ZrO2 (P42/nmc), on the r2SCAN structure
functional: hybrid DFT (HSE06)
remark: on the structure from r²SCAN, of the electrons alone, at long wavelengths
optical refractive index: 2.18
birefringence: 0.110
expt.: ZrO2 (baddeleyite, P21/c): size of the birefringence = 0.07 (greatest minus least index); ZrO2 (tetragonal, P42/nmc): refractive index = 2.05 (film, visible region, approximate)

rhombohedral CsGeBr3 (R3m), on the r2SCAN+rVV10 structure
functional: evGW0
computed direct band gap: 2.33 eV

GdFe3(BO3)4 (R32)
functional: DFT (PBE)
V/N: 10.3 Å^3/atom
expt.: volume = 9.87 Å³/atom (297 K, diffraction)

α-sodium trioxovanadate(V)
functional: HSEsol
computed direct band gap: 5.06 eV
expt.: band gap = 3.1 eV (powder, 295 K, diffuse reflectance)

rock-salt tin monotelluride
functional: HSE06+D3
computed band gap Eg: 0.00 eV
expt.: band gap = 0.18 eV (rock salt)

HgCr2S4 (Fd-3m)
functional: vdW-DF-cx
remark: the same as without the splitting, since it is a metal in vdW-DF-cx
frequency of the highest optical mode at Γ with LO–TO splitting: 376 cm^-1

Ca2MgSi2O7 (P-421m)
functional: DFT (LDA)
unit-cell parameter a: 7.720 Å
unit-cell parameter c: 4.902 Å
expt.: a = 7.843, c = 5.01 Å (akermanite (melilite type))

neodymium scandium oxide (Pnma)
functional: r2SCAN+D3
high-frequency dielectric constant: 4.53

BaTm2CuO5 (Pnma)
functional: PBE+D3
V/N: 13.2 Å^3/atom
expt.: volume = 13.39 Å³/atom (diffraction)

PdCrO2 (R-3m)
functional: PBE0
V/N: 11.2 Å^3/atom

HgIn2Te4 (I-42m)
functional: vdW-DF3-opt2
rigidity modulus μ of the isotropic aggregate: 13.9 GPa
E (polycrystalline average): 35.8 GPa
orientation-averaged Poisson's ratio: 0.289
elastic stiffness constant C11: 40.3 GPa
elastic stiffness constant C12: 26.4 GPa
elastic stiffness constant C13: 20.9 GPa
expt.: C11 = 43.1 GPa (defect stannite, single crystal, 77 K, ultrasonic), C12 = 25.4 GPa (defect stannite, single crystal, ultrasonic pulse superposition), C13 = 21.8 GPa (defect stannite, single crystal, ultrasonic pulse superposition)

Tl2Hg3S4 (C2/c)
functional: HSEsol
V/N: 25.5 Å^3/atom
expt.: volume = 25.07 Å³/atom (293 K, diffraction)

BaNd2ZnO5 (I4/mcm)
functional: DFT (PBEsol)
remark: of the electrons alone, at long wavelengths
optical refractive index: 2.21
birefringence: 0.0221

NaGe3P3 (Pmc21), on the r2SCAN structure
functional: G0W0 from r2SCAN
computed band gap Eg: 2.03 eV
expt.: optical gap = 2.06 eV (at an unstated temperature, by diffuse reflectance)

lithium copper vanadate (Imma)
functional: DFT (PBEsol)
computed direct band gap: 0.49 eV
expt.: optical gap = 2.15 eV (single crystal, along b, ellipsometry on cooling)

portlandite (hydrated lime)
functional: rVV10
elastic stiffness constant C33: 53.0 GPa
elastic stiffness constant C44: 13.4 GPa
elastic stiffness constant C66: 35.7 GPa
expt.: C33 = 35.4 GPa (single crystal, Brillouin scattering), C44 = 12 GPa (single crystal, Brillouin scattering), C66 = 35 GPa (single crystal, Brillouin scattering)